Computed values

compound, symmetry, system, theory, result, experiment
(11-22) Al4Ga2O9 surface, No. 165, -, DFT (r2SCAN), surface energy 1.89 J/m2, -
LiY2CuSe4, P21/c, (010) surface, DFT (r2SCAN), surface energy 0.42 J/m2, -
Al5Ag3S9, No. 5, -, DD-r²SCANH with spin-orbit coupling, computed band gap 3.57 eV, -
MgB4 (magnesium tetraboride), No. 62, -, r²SCAN+rVV10, energy of formation -0.17 eV/atom, "formation enthalpy = -25.1 kcal/mol (298 K, high-temperature equilibrium)"
NaCuO2 (sodium cuprate(III)), No. 12, -, DFT (r2SCAN), volume 11.4 Å³/atom, volume = 11.45 Å³/atom (diffraction)
Ta4Mg3O12F2, No. 143, -, DFT (r2SCAN), shear modulus 76 GPa; Young's modulus 193 GPa, -
RbLaO2, R-3m, (10-14) surface, DFT (r2SCAN), ionization energy 3.48 eV, -
Ba2AcZr3AsO8, Pmma, -, G₀W₀@r²SCAN (with r²SCAN's spin-orbit coupling added), computed least direct gap by G0W0 with spin-orbit coupling 2.05 eV; computed excess of the least direct gap over the band gap by G0W0 with spin-orbit coupling 0.00 eV, -
Ga3CrO6, Amm2, -, r²SCAN+U, shear modulus 83 GPa; Young's modulus 215 GPa, -
(111) pyrochlore Mn2Tl2O7 surface, -, -, DFT (r2SCAN), surface energy 1.16 J/m2, -
Cu3WAsSe3, Pma2, -, DFT (r2SCAN), shear modulus 26 GPa; Young's modulus 65 GPa, -
Be2B2PN5, No. 5, -, DFT (r2SCAN), shear modulus 256 GPa; Young's modulus 592 GPa, -
OsSr2O6, No. 136, -, hybrid DFT (HSE06), computed band gap 2.15 eV, -
Cs2Ga2O(BO3)2, C2221, temperature: 1200, "PET-MAD corrected by r²SCAN, by classical dynamics at 300 K", linear thermal expansion at 300 K in dynamics under a potential corrected by DFT 15.5 10⁻⁶/K, -
apatite-type Sr5As3O12F, -, -, an optimally tuned hybrid with spin-orbit coupling, computed band gap 7.65 eV, -
Fe2(TeO3)3 (ferric tellurite), No. 176, -, DFT (r2SCAN), largest atomic moment 3.84 μB; magnetisation 0.00 T; lead of parallel spins over the best other order -26 meV per magnetic atom, "Fe2(TeO3)3 (phase not stated): ordered moment = 4.6 μB (for Fe, helical structure, plane normal along c, neutron diffraction)"